1. Gd2BiO2 (No. 139): r2SCAN enthalpy of formation -2.87 eV atom⁻¹
2. PbTi3O7 (P21/m): r²SCANh enthalpy of formation -3.01 eV atom⁻¹
3. Li3VS4 (No. 121): r2SCAN enthalpy of formation -1.24 eV atom⁻¹
4. Y2CH2 (No. 164): optB86b-vdW enthalpy of formation -0.64 eV atom⁻¹
5. PTeSe3 (No. 160): r²SCAN+rVV10 enthalpy of formation 0.18 eV atom⁻¹
6. CsCl-type ScRh: r2SCAN enthalpy of formation -1.08 eV atom⁻¹ [observed: formation enthalpy = -189 kJ/mol]
7. TbPtIn (No. 189): r2SCAN enthalpy of formation -1.15 eV atom⁻¹
8. CuBeGaSe3 (Cm): r²SCAN+rVV10 enthalpy of formation -0.66 eV atom⁻¹
9. L10 PdAu (No. 123): r2SCAN enthalpy of formation -0.10 eV atom⁻¹
10. ZrTe4 (No. 124): optB86b-vdW enthalpy of formation -0.57 eV atom⁻¹
11. ScCr2SbO8 (No. 8): r²SCAN+U enthalpy of formation -2.12 eV atom⁻¹
12. La2BiTe (No. 141): r²SCAN+rVV10 enthalpy of formation -1.60 eV atom⁻¹
13. Li2Ca2Ta3O10 (No. 139): r2SCAN enthalpy of formation -3.04 eV atom⁻¹
14. B2 MnRh: r2SCAN enthalpy of formation -0.42 eV atom⁻¹
15. Li2SrAg2 (No. 139): r2SCAN enthalpy of formation -0.18 eV atom⁻¹
16. Ba2Sr3Bi3 (No. 193): r2SCAN enthalpy of formation -1.09 eV atom⁻¹
17. PrMgTl (No. 189): r2SCAN enthalpy of formation -0.47 eV atom⁻¹
18. KCuHfSe3 (Cmcm): r2SCAN enthalpy of formation -1.30 eV atom⁻¹
19. CuSnSbTe3 (No. 160), nonmagnetic calculation: r²SCAN+rVV10 enthalpy of formation -0.12 eV atom⁻¹
20. Ni2Si3 (No. 194): r2SCAN enthalpy of formation -0.39 eV atom⁻¹
21. Mg2Ti5C3 (No. 166): r2SCAN enthalpy of formation -0.65 eV atom⁻¹
22. La2Al2Si3 (C2/m): r2SCAN enthalpy of formation -0.57 eV atom⁻¹
23. Li2Ca3Zn2P4 (No. 12): r²SCAN+rVV10 enthalpy of formation -0.98 eV atom⁻¹
24. Sc3AsSe2 (No. 15): r2SCAN enthalpy of formation -1.78 eV atom⁻¹